DFT results

compound  symmetry  system  method  remark  volume [Å³ per atom]  observed
Ga₂AlN₃  Cmc2₁  uniaxial strain ∥ [010]: +1.2%  PET-OMat-S+D3(BJ) (machine-learned potential)  -  11.2  -
TlSe-type InTe  -  -  PBE  -  33.2  InTe (Fm-3m): volume 29.22 Å³/atom (diffraction)
CSi₇  R3  -  PET-OMAD-S (machine-learned potential)  -  15.5  -
Al₂Mg₃N₄  C2/c  uniaxial strain ∥ [001]: +3%  PBE+D3(BJ)  -  10.8  -
Ge2SSe  P4/mmm  -  PBE  -  21.4  -
WNbO₅  I4mm  -  PBEsol  -  18.3  -
ScTaO4  Pnc2  -  MACE-MPA-0 (machine-learned potential)  -  12.0  -
K₃TeF  Pm-3m  (001) in-plane biaxial strain of -1.2%  PBE+D3  doubtful  28.4  -
TiZrPb₂O₆  I4mm  (001) in-plane biaxial strain of -1.6%  r2SCAN  -  13.6  -
Bi2InGaO6  P-6m2  at 6 GPa  PBEsol  -  13.8  -
SnGeTi₂O₈  P3  -  r2SCAN  -  22.7  -
HfSi₃C₄  P3m1  -  PBEsol  -  11.6  -
Hg₃Ni₄Si₃  Pm  -  LDA  -  14.3  -
AlYO₃  R-3  at p = 4.5 GPa  PET-MAD-S 1.6+D3(BJ) (machine-learned potential)  -  10.9  AlYO3 (P63/mmc) at ambient pressure: volume 12.34 Å³/atom (diffraction)
NbBiTe₄  Imma  -  r2SCAN  -  34.6  -
SnSi₂CGe₂  Imm2  (001) in-plane biaxial strain of -1.2%  PBEsol  -  18.8  -
half-Heusler SnAuSc  F-43m  uniaxial strain ∥ [001]: +1.5%  RPBE  -  23.7  unstrained SnAuSc (F-43m): volume 22.04 Å³/atom (diffraction)
Co₂FeSi₆  P-3m1  -  PET-OMat-S (machine-learned potential)  -  12.9  -
ZrZnH₆  R-3m  at p = 20 GPa  PET-OMAD-S (machine-learned potential)  -  5.7  -
1T-SnSe₂  -  (0001) in-plane biaxial strain of -0.5%  PBE+D3(BJ)  -  25.5  unstrained SnSe2 (P-3m1): volume 25.73 Å³/atom (diffraction)
Ga₂Fe₃Mn₃  Amm2  (010) in-plane biaxial strain of -3%  SevenNet-0 (machine-learned potential)  -  11.7  -
GaLiS₂  Pca2₁  -  PBEsol  -  20.4  GaLiS2 (Pna21): volume 20.01 Å³/atom (diffraction)
WGeO4  Pnna  +1% biaxial strain in the (010) plane  r2SCAN  -  13.4  -
AlFe  Pm-3m  -  SevenNet-l3i5 (machine-learned potential)  -  11.8  volume 12.32 Å³/atom (diffraction)